Calculated properties

Within r²SCAN, the (001) surface plane of wilkmanite (Ni$_{3}$Se$_{4}$) (No. 12) (15.8 Å thin film) is found to have a ⟨d$_{NN}$⟩ of 2.347 Å, a slab thickness between the outermost nuclei of 15.25 Å and a separation of the closest pair of atoms of 2.248 Å.
Within PBEsol+DMFT, a (110) film of WRu2Si (about 8 Å thick (on the ordered crystal's own axes)) is found to have a max. long-lived d moment (PM state) of 0.087 μB, a largest instantaneous d-electron local moment of 1.482 μB and a mass enhancement factor of 1.104.
Within HSE, a neutral Sb vacancy in AuSnSb (P3m1) (27-atom cell) is found to have a near-Fermi-level density of states (DOS, window half-width ≈ 0.4 eV) of 0.416 states/eV per atom.
Pt$_\text{Ni}^{0}$ (site 2 of 2) in CoPtNi$_{6}$ (No. 187) (24 atoms per supercell, pure elements as reference) was studied in PET-OMat-S (machine-learned potential), where its formation enthalpy equals 0.00 eV.
Pt$_\text{Co}$ in CoCuIn (No. 63) (1 in every 8 substituted) was studied in PBEsol+DMFT, where its max. long-lived d moment (PM state) equals 0.840 μB and its largest instantaneous d-electron local moment equals 1.579 μB.
Within HSE06+D3(BJ), a free-standing 2D crystal of GaAl$_{2}$Te$_{3}$ (No. 12) (1-layer slab) is found to have an electron affinity (EA) of 3.01 eV.
Within r²SCAN, Pt$_{7}$Cu$_{2}$ (No. 162) is found to have a near-Fermi-level density of states (DOS, window half-width ≈ 0.4 eV) of 1.017 states/eV per atom.
The (110) surface of RuO2 (P42/mnm) (6.3 Å film) was studied in r²SCAN, where its surface energy equals 1.43 J m-2.
Within vdW-DF-cx, Te$_\text{Br}$ in Cs$_{2}$HfBrI$_{5}$ (No. 107) (1 in every 4 substituted) is found to have a net spin magnetisation per cell of 1 μB and a maximum local spin moment of 0.672 μB.
Sc$_{3}$Te$_{2}$Se$_{2}$ (110) (No. 12) (3.7 Å thin film) was studied in GGA-PBEsol, where its work function equals 4.19 eV.
A sheet of Zr3TaTe8 (R-3m) (1 layer) was studied in r2SCAN+SOC (remark: doubtful), where its work function equals 4.72 eV.
Within PBEsol+U, the (11-20) surface of RbMgCrF6 (P312) (7.8 Å film) is found to have a net spin moment of 0.33 μB per atom.
V$_\text{O}^{0}$ (site 2 of 8) in ordered Mg$_{0.875}$Zn$_{0.125}$O (No. 8) (32 atoms per supercell, pure elements as reference) was studied in r2SCAN+D3(BJ), where its formation enthalpy equals 5.93 eV.
Within r²SCAN, v$_\text{W}^{0}$ in VW$_{4}$O$_{12}$ (No. 139) (simulation box of 34 atoms) is found to have a mean outward relaxation of the nearest neighbours around the defect of 0.027 Å and a largest atomic shift in the host crystal of 1.623 Å.
Within TM, Bi substituting for Sr in Sr2CuO3 (Immm) (1 in 10) is found to have a near-Fermi-level density of states (DOS, window half-width ≈ 0.4 eV) of 0.184 states/eV per atom.
Within vdW-DF3-opt2, Pd$_{3}$In (No. 69) is found to have a V/N of 16.0 Å³ per atom.
Pd$_{2}$Cu$_{7}$AlSn$_{2}$ (No. 44) was studied in HSE, where its theoretical E$_{gap}$ equals 0.00 eV.
Ta_Nb (site 2 of 4) in Nb4MoCN4 (P3m1, no. 156) (1-in-16 replacement) was studied in HSE, where its near-Fermi-level density of states (DOS, window half-width ≈ 0.4 eV) equals 0.111 states/eV per atom.
As substituting for Si (site 2 of 5) in Ge6Si5C (Pm) (1 in 10) was studied in MS-PBEl (remark: doubtful: it includes the strain energy of another functional's geometry), where its substitutional energy equals 0.28 eV.
Within r²SCAN, NiAsS (No. 29) is found to have a V/N of 15.2 Å³ per atom. Experiment gives NiAsS (P213) a volume of 15.28 Å³/atom (diffraction).
CuWO$_{4}$ (001) (No. 14) (10.5 Å thin film) was studied in HSE (remark: not the ground state), where its ⟨d$_{NN}$⟩ equals 1.813 Å, its slab thickness between the outermost nuclei equals 9.992 Å and its separation of the closest pair of atoms equals 1.754 Å.
Neutral antisite vanadium on the titanium sublattice in TiV$_{2}$Ru (No. 216) (32 atoms per supercell, pure elements as reference) was studied in HSE (remark: doubtful: it includes the strain energy of another functional's geometry), where its formation enthalpy equals -0.15 eV.
Within DFT-LDA, CaIrSn (100) (No. 129) (8.8 Å thin film) (remark: doubtful: it includes the strain energy of another functional's geometry) is found to have a surface energy of 1.22 J m-2.
Within r²SCAN, a Vac_O^{×} center (next to 1 Al, 1 Mn and 1 W) in Al2MnWO8 (Cmmm, no. 65) (cell size N_atoms = 48) is found to have a mean outward relaxation of the nearest neighbours around the defect of 0.216 Å and a largest atomic shift in the host crystal of 0.340 Å.